Simulation summary

Formula; Space group; Method; Theoretical bandgap energy [eV]; experimental value
intermetallic Ag6Au7; #166; r²SCAN; 0.00; -
stannite Cu2CdSnSe4; I-42m; r²SCAN; 0.00; band gap = 0.96 eV
NaCaAlSi2O7; #35; HSE; 6.46; -
InB3O6; #5; HSE; 5.27; -
intermetallic AgZnAl; #38; r²SCAN; 0.00; -
OsSi7O16; P1; r²SCAN; 0.98; -
Na2TeO4; #60; r²SCAN+rVV10; 2.79; -
Ag2MgSiTe4; #82; HSE; 1.78; -
fersmite (CaNb2O6); -; an optimally tuned hybrid with spin-orbit coupling; 6.08; -
LaZn3As3 (lanthanum zinc arsenide); #62; r²SCANh; 0.67; -
HfTiO4 (hafnium titanium oxide); #13; r²SCAN+U; 3.79; HfTiO4 (orthorhombic, Pbcn): optical gap = 3.42 eV (nanostructure, nanocrystalline sputtered film, allowed indirect transition, optical transmission)
Mg2SiO4; #227; r²SCAN0; 8.52; Mg2SiO4 (forsterite, Pnma): band gap = 8.8 eV
Sr23CaSn4O32 (strontium calcium tin oxide); #65; r²SCANh; 3.75; -
Ni3Cu7; C2/m; r²SCAN; 0.00; -
Ca3SnTe4; R-3m; HSE; 1.87; -
Cu2InBS4; #82; DD-r²SCANH with spin-orbit coupling; 2.51; -